{"compound": "MgSn2ZnO4", "space_group": "Imm2", "system": "P = 3 GPa", "method": "r2SCAN+rVV10", "theoretical band gap E_g [eV]": 1.6}
{"compound": "cristobalite-type GeO2", "space_group": "P4_12_12", "system": "ε_biax = -2.4% in the (001) plane", "method": "HSE06", "theoretical lowest direct bandgap [eV]": 4.979, "experiment": "unstrained GeO2 (rutile, P42/mnm): band gap = 4.6 eV (single crystal, spectroscopic ellipsometry)"}
{"compound": "BiSbSeTe2", "system": "sheet", "method": "r2SCAN", "remark": "doubtful", "VBM depth below vacuum [eV]": 5.9}
{"compound": "TiZr3O8", "space_group": "I4/mmm", "method": "r2SCAN", "remark": "doubtful: it includes the strain energy of another functional's geometry", "enthalpy of formation [eV per atom]": -3.5}